When NiSi2 (Fm-3m) is measured, the volume is 13.17 Å³/atom (diffraction). HSE12+SOC gives fluorite-type nickel disilicide a volume of 12.9 Å3/atom.